First-principles data

rhombohedral bismuth(III) telluride (R-3m, No. 166)
functional: r²SCAN+D3
volume: 35 Å³ per atom
measured: volume = 33.95 Å³/atom (diffraction)

CsTe2 (C2)
functional: r²SCAN+rVV10
volume: 47 Å³ per atom

PdLi3H4 (P-6m2, No. 187)
functional: r2SCAN meta-GGA
volume: 9 Å³ per atom

Lu(IO3)(OH)2 (P1)
functional: r²SCAN+rVV10
volume: 12 Å³ per atom

V2BaTl4O8 (Cmc21, No. 36)
functional: r2SCAN meta-GGA
volume: 20 Å³ per atom

NiP4 (P21/c, No. 14)
functional: r2SCAN meta-GGA
volume: 15 Å³ per atom

alpha-lanthanum metaborate
functional: r²SCAN+rVV10
volume: 10 Å³ per atom
measured: volume = 10.53 Å³/atom (diffraction)

Nb4Na2O11 (R3c, No. 161)
functional: r2SCAN meta-GGA
volume: 12 Å³ per atom
measured: Nb4Na2O11 (C2/c): volume = 12.01 Å³/atom (diffraction)

AgMoO6As (P212121, No. 19)
functional: r2SCAN meta-GGA
volume: 14 Å³ per atom

ScHg2CsCl6 (I-4m2, No. 119)
functional: r²SCAN+rVV10
volume: 37 Å³ per atom

MoYGe (P4/nmm, No. 129)
functional: r2SCAN meta-GGA
volume: 20 Å³ per atom

Pb2AlSbO6 (R3m)
functional: HSE06 hybrid DFT
volume: 12 Å³ per atom